First-principles data

Within HSE06 hybrid DFT, Cr1 P1 Pd1 in P-62m, hexagonal (spins parallel) is found to have a N(E) within ~0.2 eV of E_F of 0.131 states/eV per atom, a spin polarization near the Fermi level of -14.53 % and a maximum atom-resolved spin moment of 3.328 μ_B. Fe2 Pd1 Te4 in C2/m, monoclinic (spins parallel) was studied in r2SCAN meta-GGA, where its total magnetic moment per atom equals 0.7 μ_B/atom. Ti3SnO in Pm-3m was studied in rVV10+SOC, where its N(E) within ~0.2 eV of E_F equals 1.235 states/eV per atom, its maximum atom-resolved spin moment equals 0.481 μ_B and its highest atom-resolved orbital moment m_L in absolute value equals 0.011 μ_B. Ag1 Au1 Cd1 Se4 Si1 in I-4, tetragonal was studied in r2SCAN meta-GGA (remark: without LO-TO splitting), where its top zone-centre optical mode equals 397 1/cm. Within HSEsol, Fe7 Ga1 in I4/mmm, tetragonal (remark: doubtful) is found to have an average volume per atom of 12 Å³/atom. Within GGA-PBEsol, Fe4 Ti1 Zn1 in F-43m, cubic (+1.6% biaxial strain in the (110) plane) (remark: doubtful) is found to have a ρ of 7.666 g/cm³, an average nearest-neighbor distance of 2.448 Å, a minimum distance from Fe to its nearest neighbors of 2.290 Å, a first-shell Fe bond distance (max.) of 2.384 Å and a lattice strain perpendicular to the (110) planes of -1.104 %. Within HSE06+D3, C5H7Cl2N5 in Pnma, orthorhombic is found to have a lattice parameter a of 13.38 Å, a cell length b of 6.500 Å, a c of 9.443 Å, a ρ of 1.683 g/cm³ and an average nearest-neighbor distance of 1.210 Å. Experiment gives it a = 13.441, b = 6.477, c = 9.368 Å (150 K, diffraction, on the paper's own axes). Within GGA-PBEsol, C1 Ga1 Hf2 in R3m, rhombohedral is found to have a K_0 of 146 GPa. Within GGA-PBEsol, Be2 Hg1 Te5 Zn2 in I-4m2, tetragonal is found to have a heat of formation of -0.3 eV per atom. As1 Br1 Cl2 Zn3 in Pm, monoclinic was studied in MACE-MPA-0 (machine-learned potential), where its average volume per atom equals 28 Å³/atom. CuAg3Si2Se6 in P1 was studied in MS-PBEl, where its N(E) within ~0.4 eV of E_F equals 0.117 states/eV per atom. Within r2SCAN meta-GGA, Al3 B2 N1 P4 in R3m, rhombohedral is found to have a heat of formation of -0.5 eV per atom.